DFT (LDA) run on In2Al4P3As3 (P3m1) finished: volume per atom = 22.8 Å^3/atom
rVV10 run on rhombohedral Te3Se5O18 (R3, #146) finished: volume per atom = 13.5 Å^3/atom
DFT-HSE06 run on PtPd3Mn4 (I4/mmm), -1.2% uniaxial strain along [100] finished: volume per atom = 15.3 Å^3/atom
DFT-r2SCAN run on monoclinic Rb2KInBr4 (P2/m, #10), +2% uniaxial strain along [001] finished: volume per atom = 39.1 Å^3/atom
vdW-DF2 run on tetragonal Zr2Co2BiSb (P-4m2, #115), 2 + 2 superlattice finished: volume per atom = 21.0 Å^3/atom
optPBE-vdW run on tetragonal SrMgAuGe2 (I-4m2, #119) finished: volume per atom = 22.5 Å^3/atom
DFT-r2SCAN run on HfTi3Mo2Pt2 (I4mm), -1.2% biaxial strain in the (110) plane finished: volume per atom = 16.1 Å^3/atom
SCAN+rVV10 run on trigonal KPtO6I (P312, #149), +0.75% biaxial strain in the (11-20) plane finished: volume per atom = 15.4 Å^3/atom
DFT-HSE06 run on tetragonal MgRu2B2 (P4/mbm, #127) finished: volume per atom = 10.4 Å^3/atom
SOGGA11 run on tetragonal CeMnGe (P4/nmm, #129) finished: volume per atom = 19.6 Å^3/atom
PET-MAD-S 1.6 (machine-learned potential) run on tetragonal ScLa2Y (I-4m2, #119) finished: volume per atom = 32.7 Å^3/atom
DFT-PBEsol run on tetragonal LaPdZnGe2 (I-4m2, #119), +1% biaxial strain in the (110) plane finished: volume per atom = 19.0 Å^3/atom
PET-OMat-S (machine-learned potential) run on Ti3Ag (Pm-3n), -1% biaxial strain in the (001) plane finished: volume per atom = 16.7 Å^3/atom [lab value: unstrained Ti3Ag (P4/mmm): volume 17.31 Å³/atom (diffraction)]
PET-OMat-S (machine-learned potential) run on rhombohedral MgTe (R3m, #160), -0.5% biaxial strain in the (0001) plane finished: volume per atom = 34.3 Å^3/atom [lab value: unstrained MgTe (P63mc): volume 32.42 Å³/atom (diffraction)]
PET-OMAD-S (machine-learned potential) run on TiSe2 (Pbcn), -2.4% biaxial strain in the (001) plane finished: volume per atom = 20.2 Å^3/atom [lab value: unstrained TiSe2 (P-3m1): volume 21.80 Å³/atom (diffraction)]
optB88-vdW run on BaBi2ZrO6 (R-3) finished: volume per atom = 17.5 Å^3/atom
DFT-HSE06 run on orthorhombic Pt2Pd2Mg (Immm, #71) finished: volume per atom = 15.2 Å^3/atom
DFT-r2SCAN run on orthorhombic CoB (Pnma, #62), +1.6% biaxial strain in the (001) plane finished: volume per atom = 7.7 Å^3/atom [lab value: unstrained CoB (Pnma): volume 7.86 Å³/atom (diffraction)]
DFT-PBEsol run on orthorhombic ZrHfN2 (Pmma, #51) finished: volume per atom = 11.6 Å^3/atom
DFT (LDA) run on SrTiIrGa (F-43m) finished: volume per atom = 17.1 Å^3/atom
DFT-PBEsol run on tetragonal Mg2LiNi (P4/mmm, #123) finished: volume per atom = 15.6 Å^3/atom
SevenNet-l3i5 (machine-learned potential) run on trigonal In3Ga3As2Sb4 (P3m1, #156) finished: volume per atom = 31.0 Å^3/atom
DFT (LDA) run on tetragonal HfPt2Si2 (I4/mmm, #139) finished: volume per atom = 15.5 Å^3/atom
DFT-PBEsol run on monoclinic Zr6Al3CN2 (C2/m, #12) finished: volume per atom = 16.3 Å^3/atom
DFT-r2SCAN run on triclinic Fe4GaZn (P-1, #2) finished: volume per atom = 12.2 Å^3/atom
r2SCAN+D4 run on monoclinic CsRb5Au2Br4 (C2/m, #12), -1.5% biaxial strain in the (001) plane finished: volume per atom = 41.8 Å^3/atom
DFT-r2SCAN run on monoclinic InAl3Ga2N6 (Cm, #8) finished: volume per atom = 11.5 Å^3/atom
DFT-PBEsol run on rhombohedral LiLaNBr (R3m, #160) finished: volume per atom = 20.9 Å^3/atom
DFT-PBEsol run on orthorhombic YbAgRuSi2 (F222, #22) finished: volume per atom = 16.7 Å^3/atom
DFT-PBEsol run on rhombohedral Ca3CdRu2Zn6 (R3m, #160) finished: volume per atom = 17.5 Å^3/atom
optPBE-vdW run on trigonal ZrTi (P-3m1, #164), 4 + 4 superlattice finished: volume per atom = 20.4 Å^3/atom
HSE06+D3(BJ) run on monoclinic Mo2SSe3 (C2/m, #12) finished: volume per atom = 18.3 Å^3/atom